Computed values

1. orthorhombic Au4 Fr3 Rb1 [Pmmm, orthorhombic]: r2SCAN+SOC average volume per atom 38.9 Å^3/atom
2. triclinic Al1 Cl6 Pd1 [P-1, triclinic]: DFT-r2SCAN average volume per atom 21.0 Å^3/atom
3. cubic At1 Ba2 Na1 O6 [Fm-3m, cubic], -1.2% uniaxial strain along [001]: DFT-HSE06 average volume per atom 15.2 Å^3/atom
4. TiVO4 [I-4m2], -0.75% biaxial strain in the (001) plane: DFT-PBEsol average volume per atom 10.9 Å^3/atom
5. tetragonal As1 Bi1 Sb2 [I-42d, tetragonal]: DFT-PBEsol average volume per atom 26.8 Å^3/atom
6. B6N3As2Sb [Cm]: PET-MAD-S 1.6 (machine-learned potential) average volume per atom 10.1 Å^3/atom
7. orthorhombic Ba1 Cu2 Si1 Te4 [I222, orthorhombic]: PET-OMat-S (machine-learned potential) average volume per atom 31.9 Å^3/atom
8. tetragonal O3 Pb1 V1 [P4/mmm, tetragonal]: r2SCAN+rVV10 average volume per atom 11.4 Å^3/atom; vs experimental value: O3 Pb1 V1 (P4mm): volume = 13.53 Å³/atom (300 K, diffraction)